Benchmark for spinel FeSc2S4

Lattice constant a
- experiment: 10.519 Å (normal cubic spinel, single crystal, 300 K, single-crystal X-ray diffraction)
- experiment: 10.525 Å (diffraction)
- calculated, PBE: 10.49 Å

Curie-Weiss temperature
- experiment: -45 K (spinel)
- experiment: -45.1 K (from the magnetic susceptibility, on a polycrystal)
- calculated, r²SCAN: -77 K

Volume
- experiment: 20.82 Å³/atom (diffraction)
- experiment: 20.68 Å³/atom (diffraction)
- calculated, r²SCAN: 20.67 Å³/atom
- calculated, MACE-MPA-0 (machine-learned potential): 20.76 Å³/atom
- calculated, PBE: 20.61 Å³/atom